Task: estimate the HSE06 hybrid DFT result for Co1 O6 Ti1 Y2 (P2₁/c, monoclinic).
Answer: electronic permittivity 4.63, refractive index 2.15, birefringence 0.059, reflectance below the gap 0.133 and electronic polarisability 14.9 Å³ per formula unit

Task: estimate the HSE06 hybrid DFT result for perovskite LaYO₃.
Answer: electronic permittivity 4.00, refractive index 2.00, birefringence 0.056, reflectance below the gap 0.111 and electronic polarisability 9.12 Å³ per formula unit

Q: What does r2SCAN meta-GGA give for Mg1 S1 Se1 Zn1 (R3m, rhombohedral)?
A: The electronic permittivity is 4.94, the ionic permittivity is 2.85, the refractive index is 2.22, the birefringence is 0.070, the reflectance below the gap is 0.144 and the electronic polarisability is 12.3 Å³ per formula unit.

Task: estimate the HSE06 hybrid DFT result for Na1 O8 S2 V1 (C2/m, monoclinic).
Answer: electronic permittivity 2.70, refractive index 1.64, birefringence 0.112, reflectance below the gap 0.059 and electronic polarisability 12.8 Å³ per formula unit

Q: What does HSE06 hybrid DFT give for cryolite-type Na₃GaF₆?
A: The electronic permittivity is 1.88, the refractive index is 1.37, the birefringence is 0.002, the reflectance below the gap is 0.025 and the electronic polarisability is 6.54 Å³ per formula unit.

Task: estimate the r2SCAN meta-GGA result for O3 W1 (Pm3̄m, cubic) (remark: has imaginary modes).
Answer: electronic permittivity 7.83, refractive index 2.80, birefringence 0.000, reflectance below the gap 0.224, electronic polarisability 9.08 Å³ per formula unit and highest polar longitudinal frequency 929 cm-1
Experimentally, O3 W1 (P21/c) has an electronic permittivity of 5 (300 K), a refractive index of 2.5 (single crystal, 298 K, mean of principal indices, modified Chaulnes method) and a size of the birefringence of 0.42 (single crystal, 298 K, maximum birefringence, modified Chaulnes method).

Q: What does r2SCAN meta-GGA give for Ba1 La2 O7 W1 (P2₁/c, monoclinic)?
A: The electronic permittivity is 4.57, the ionic permittivity is 23.8, the refractive index is 2.14, the birefringence is 0.041, the reflectance below the gap is 0.132 and the electronic polarisability is 21.0 Å³ per formula unit.

Task: estimate the r2SCAN meta-GGA result for Al1 Ga1 N2 (Pmc2₁, orthorhombic).
Answer: electronic permittivity 4.76, ionic permittivity 4.21, refractive index 2.18, birefringence 0.038, reflectance below the gap 0.138 and electronic polarisability 5.78 Å³ per formula unit
Measurements on Al0.5Ga0.5N (alloy, P63mc) find an electronic permittivity of 4.4 (film, in the basal plane, infrared ellipsometry).

Q: What does r2SCAN meta-GGA give for Na3Ga(HPO4)(PO4)(OH) (C2/m)?
A: The electronic permittivity is 2.41, the refractive index is 1.55, the birefringence is 0.033, the reflectance below the gap is 0.047, the electronic polarisability is 14.7 Å³ per formula unit and the highest polar longitudinal frequency is 3761 cm-1.

Task: estimate the r2SCAN+U and HSE06 result for Mg3Cr2O8 (C2221).
Answer: electronic permittivity 3.82, ionic permittivity 7.61, refractive index 1.95, birefringence 0.055, reflectance below the gap 0.104 and electronic polarisability 16.3 Å³ per formula unit

Task: estimate the HSE06 hybrid DFT result for Al1 Te3 Y1 (Ama2, orthorhombic).
Answer: electronic permittivity 6.39, refractive index 2.53, birefringence 0.367, reflectance below the gap 0.188 and electronic polarisability 27.7 Å³ per formula unit

Q: What does r2SCAN and PBEsol+U give for Cr4 Ga1 Ni1 S8 (F4̄3m, cubic)?
A: The electronic permittivity is 10.7, the ionic permittivity is 2.04, the refractive index is 3.27, the birefringence is 0.000, the reflectance below the gap is 0.283 and the electronic polarisability is 44.1 Å³ per formula unit.

Q: What does HSE06 hybrid DFT give for Ba1 F8 Sc2 (C2, monoclinic)?
A: The electronic permittivity is 2.23, the refractive index is 1.49, the birefringence is 0.023, the reflectance below the gap is 0.039 and the electronic polarisability is 11.4 Å³ per formula unit.

Task: estimate the r2SCAN and r2SCAN+rVV10 result for F1 Ga1 Se1 (Pnnm, orthorhombic).
Answer: electronic permittivity 4.60, ionic permittivity 4.96, refractive index 2.15, birefringence 0.463, reflectance below the gap 0.133 and electronic polarisability 7.48 Å³ per formula unit

Q: What does r2SCAN meta-GGA give for Ge1 O6 Ti2 (P4₂/mnm, tetragonal) (remark: has imaginary modes)?
A: The electronic permittivity is 5.96, the refractive index is 2.44, the birefringence is 0.194, the reflectance below the gap is 0.175, the electronic polarisability is 13.5 Å³ per formula unit and the highest polar longitudinal frequency is 798 cm-1.

Task: estimate the r2SCAN and HSE06 result for Cs2 F6 Tc1 (P3̄m1, trigonal).
Answer: electronic permittivity 2.33, ionic permittivity 3.77, refractive index 1.53, birefringence 0.030, reflectance below the gap 0.043 and electronic polarisability 12.4 Å³ per formula unit